{"compound": "rhombohedral InGaO3", "space_group": "R-3, rhombohedral", "method": "SevenNet-l3i5 (machine-learned potential)", "atomic volume [Å³ per atom]": 11.6, "experiment": "InGaO3 (P63/mmc): volume = 11.42 Å³/atom (diffraction)"}
{"compound": "tetragonal ZrTi4N5", "space_group": "I4/mmm, tetragonal", "method": "PET-MAD-S 1.6 (machine-learned potential)", "atomic volume [Å³ per atom]": 10.2}